According to DFT-PBE, Ru2PbSi [P21] (remark: doubtful: it includes the strain energy of another functional's geometry) has an E_f of 0.2 eV/atom.

According to PET-MAD-S 1.6+D3(BJ) (machine-learned potential), MgBr2 [R-3m] (constrained to the MgCl2 lattice) has a bulk modulus K of 61 GPa.

At the rev-vdW-DF2 level, Cd2Bi2Te5 [P-3m1] (uniaxial strain ε = -0.75% along [1-100]) shows a mean atomic volume of 34 Å³ per atom.

According to DFT (LDA), LuYAl2O6 [P4/mmm] (at p = 4 GPa) has a calculated E_gap of 2.9 eV.

According to PBE0, GeSb2S4 [R3m] (remark: doubtful: the step to a band edge, which was taken from another method's bands, may not hold here) has a calculated E_gap of 0.6 eV.

At the WC level, ordered Hf0.75Zr0.25Se2 [P-4m2] (remark: doubtful: it includes the strain energy of another functional's geometry) shows an E_f of -1.1 eV/atom.

According to DFT (LDA), zinc-blende TaC has a density of states at the Fermi level of 0.357 states/eV per atom and a mean Fermi speed of 7.016 10⁵ m/s.

At the RPBE level, PdNiAg2 [Pmmm] shows a mean atomic volume of 16 Å³ per atom.

When unstrained CuF2 (P21/c) is measured, the volume is 11.45 Å³/atom (diffraction). At the MACE-MPA-0 (machine-learned potential) level, CuF2 [P42/mnm] (-2.4% biaxial strain in the (001) plane) shows a mean atomic volume of 12 Å³ per atom.

At the DFT-PBE level, Pt2PdNiSi4 [Pm] (+2% uniaxial strain along [001], other dimensions held) shows a DOS near EF (about ±0.2 eV) of 0.329 states/eV per atom, an elastic strain energy of 4.218 meV/atom and a uniaxial normal stress (compression negative) of 4.459 GPa.

According to DFT-PBEsol, SiGe7 [P-43m] (+1.6% biaxial strain in the (111) plane) has a calculated E_gap of 0.0 eV.

According to RPBE, Ni2OTe [P3m1] (on the lattice of Mn2OTe) has a DOS near EF (about ±0.2 eV) of 1.140 states/eV per atom, a mean Fermi speed of 1.784 10⁵ m/s, an electron spin polarization in an energy window around EF of -6.37 % and a maximum atom-resolved spin moment of 1.075 μ_B.

At the DFT (LDA) level, ordered InAs0.5Sb0.5 [P-4m2] shows a lattice parameter along the a axis of 4.427 Å, a c-axis lattice parameter of 12.45 Å, a mass per unit volume of 5.802 g/cm^3 and a ⟨dNN⟩ of 2.691 Å.

According to DFT-r2SCAN, CuAlC2O6 [R-3] has a calculated direct gap Eg,dir of 1.828 eV.

At the DFT-PBEsol level, TaMo2N3 [P-3m1] shows a DOS near EF (about ±0.2 eV) of 0.558 states/eV per atom.

At the DFT-PBE level, Cu2CoSnS4 [Fmm2] (uniaxial strain ε = +2% along [001]) shows a magnetization M of 0.0 μ_B/atom.